Simulation summary

MgCdSn2O6 (space group R3), under an applied pressure of 10 GPa / GGA-PBEsol (remark: doubtful) / hole mass (harmonic mean over directions): 2.094 m_e
Li2Ca2AsSb (space group P4mm) / GGA-PBEsol / electron effective mass: 0.58 m_e
CrNiSe2 (space group P-3m1) / MACE-MPA-0 (machine-learned potential) / shear modulus (Hill average): 14.96 GPa / Young's modulus (Hill average): 42.39 GPa / elastic constant C11: 117.5 GPa / elastic constant C12: 77.30 GPa / elastic constant C13: 61.90 GPa / elastic constant C33: 129.7 GPa
In2TeS (space group R-3m), under an applied pressure of 4 GPa / GGA-PBEsol / volume: 23.7 Å³/atom
SnGe2Si3N8 (space group Pm), -1% uniaxial strain along [010] / GGA-PBE / calculated band gap: 2.33 eV
MgFeF4 (space group Cmmm) / GGA-PBEsol / formation energy: -2.70 eV/atom
K2ZrO3 (space group Pnma), +2.25% shear strain between [001] and [010] / PET-OMAD-S (machine-learned potential) / energy relative to the unstrained cell: 0.555 meV/atom / shear stress: 0.446 GPa
WMoS3Te (space group P3m1), -1.5% biaxial strain in the (0001) plane / PET-OMAD-S+D3(BJ) (machine-learned potential) / volume: 17.5 Å³/atom
Sn2Pb3Ge5 (space group I-4m2) / GGA-PBE (remark: doubtful: it includes the strain energy of another functional's geometry) / formation energy: 0.19 eV/atom
CuO (space group P42/mmc) / AM05 / volume: 10.7 Å³/atom [experiment: CuO (C2/c): volume = 10.13 Å³/atom (diffraction)]
AlB7N8 (space group Cm) / PBE+D3(BJ) / lattice constant a: 14.52 Å / lattice constant b: 2.564 Å / lattice constant c: 8.808 Å / density: 2.415 g/cm³ / mean distance to the nearest neighbour: 1.463 Å / β of the conventional cell: 115.8 °
Fe4Co3Pd (space group P4/mmm) / GGA-PBEsol / magnetic moment: 2.10 μB/atom
InAl3P4 (space group R3m), +1.5% biaxial strain in the (10-10) plane / GGA-PBE / lattice constant c: 39.55 Å / density: 2.936 g/cm³ / mean distance to the nearest neighbour: 2.419 Å / shortest distance from In to its first shell of neighbours: 2.513 Å / longest distance from In to its first shell of neighbours: 2.602 Å / strain normal to the (10-10) plane: -0.972 %
MgSnN2 (space group P3m1), at 20 GPa / HSE / calculated band gap: 1.34 eV [experiment: MgSnN2 (alloy, Fm-3m) at ambient pressure: band gap = 2.3 eV]
SnSiO4 (space group F222), -2% biaxial strain in the (001) plane / GGA-PBE / volume: 17.6 Å³/atom
BST50 (space group P4/mmm), uniaxial [001] strain of +1.5%, laterally clamped / GGA-PBE / mean distance to the nearest neighbour: 2.159 Å / shortest distance from Sr to its first shell of neighbours: 2.791 Å / longest distance from Sr to its first shell of neighbours: 2.820 Å
tungsten pentoxide (space group Cmmm), +0.5% (001) biaxial strain / optB88-vdW / density of states within about 0.2 eV of the Fermi level: 0.262 states/eV per atom / energy relative to the unstrained cell: 1.144 meV/atom / mean in-plane stress, positive in tension: 2.615 GPa
Zr2Ni2ZnGe (space group Amm2), uniaxial [010] strain of +2% / GGA-PBE / calculated band gap: 0.00 eV
PdRuSi (space group P-62m), +1% biaxial strain in the (0001) plane / GGA-PBEsol / density of states within about 0.2 eV of the Fermi level: 0.905 states/eV per atom / spin polarisation near the Fermi level: -7.68 % / largest spin moment on one atom: 0.217 μB / energy relative to the unstrained cell: 1.711 meV/atom / mean in-plane stress, positive in tension: 2.292 GPa
RbCdSb (space group P4/nmm), ε_biax = +2.4% in the (001) plane, all other strains zero / PET-OMAD-S+D3(BJ) (machine-learned potential) / lowest optical phonon at the zone centre (negative if imaginary): 38.59 cm⁻¹
WMoSe4 (space group Pm) / PBE+D3(BJ) / density: 8.168 g/cm³ / mean distance to the nearest neighbour: 2.540 Å / lattice constant a: 5.912 Å / lattice constant b: 3.276 Å / lattice constant c: 12.51 Å / β of the conventional cell: 90.01 °
SnGeSi2O8 (space group Pm) / GGA-PBE / electron effective mass: 0.31 m_e
Pb3SeTe2 (space group P-6m2) / rev-vdW-DF2 / volume: 34.5 Å³/atom
CaMg2Bi2 (space group P-3m1), +0.5% (0001) biaxial strain / GGA-PBEsol / lattice constant a: 4.757 Å / lattice constant c: 7.572 Å / density: 5.669 g/cm³ / mean distance to the nearest neighbour: 2.997 Å / shortest distance from Mg to its first shell of neighbours: 2.926 Å / longest distance from Mg to its first shell of neighbours: 2.971 Å [experiment: unstrained CaMg2Bi2 (Al2CaSi2 type, P-3m1): density = 5.8 g/cm³ (direct density measurement); unstrained CaMg2Bi2 (trigonal CaAl2Si2-type, P-3m1): a = 4.724 Å (300 K, powder XRD)]
HfPtS4 (space group P2/m) / rVV10 / volume: 21.1 Å³/atom
wurtzite zinc sulfide (space group P6_3mc), starting prototype: wurtzite / Stillinger-Weber (force field) / bulk modulus: 80 GPa [experiment: bulk modulus = 76 GPa (single crystal)]
InCuGa2O4 (space group P-6m2), +1.6% (10-10) biaxial strain / GGA-PBE / volume: 12.7 Å³/atom
Ir2PtNiSi4 (space group Pm) / GGA-PBE / formation energy: -0.66 eV/atom
NbSiCSn (space group Cm), cell parameters taken from GeSiCSn / r²SCAN / density of states within about 0.4 eV of the Fermi level: 0.409 states/eV per atom
PtTi2 (space group Fm-3m) / WC / calculated band gap: 0.00 eV
Sn3ZnO4, sheet, +1.5% biaxial strain in its plane / GGA-PBEsol / electron effective mass: 0.60 m_e
InGa2BN4 (space group P3m1), at 12 GPa / PBE0@PBE / calculated smallest direct gap: 2.901 eV